Calculated properties

compound & symmetry & case & method & result & measured \\
\hline
TiNi₆Si & P4/mmm & - & DFT (PBEsol) & formation energy per atom -0.51 eV per atom & - \\
Nb4W2CoCu & R-3m & - & SevenNet-0 (machine-learned potential) & elastic stiffness coefficient c44 25.57 GPa; Poisson's ratio (Hill) 0.435; polycrystalline longitudinal sound velocity 4.688 km/s; transverse wave speed c_T in a polycrystalline solid 1.588 km/s; θ_D from the mean sound velocity 213.7 K & - \\
Pu3Al & P4mm & +3.6% biaxial strain in the (001) plane, other dimensions held & DFT (PBEsol) & mean NN distance 2.716 Å; minimum first-shell coordination distance d_min of Al 2.979 Å; longest center-to-vertex distance in the Al coordination polyhedron 3.406 Å & - \\
Au₃Zn & Immm & - & DFT (PBEsol) & DOS within ~0.2 eV of E_F 0.265 states/eV per atom; mean Fermi speed 10.81 10⁵ m/s & - \\
NbWSe₅ & P2₁/m & ε_biax = +2.4% in the (100) plane & GFN1-xTB (tight binding) & theoretical E_gap 0.00 eV & - \\
TaNbW₂Co₈ & P3m1 & -4.5% uniaxial deformation along [11̄00], cell otherwise fixed & r2SCAN meta-GGA & mean NN distance 2.374 Å; minimum first-shell coordination distance d_min of Ta 2.584 Å; longest center-to-vertex distance in the Ta coordination polyhedron 2.860 Å & - \\
A15 Nb3Sn & Pm-3n & - & r2SCAN meta-GGA & atomic volume 18.6 Å^3/atom & volume 18.64 Å³/atom (diffraction) \\
Ti₃SnN & Cmcm & - & HSE06 hybrid DFT & DOS within ~0.2 eV of E_F 0.415 states/eV per atom & - \\